Simulation summary

formula, symmetry, method, volume [Å³/atom], measured
EuB6, "Pm-3m, #221", PET-OMat-S (machine-learned potential), 10, volume 10.51 Å³/atom (diffraction)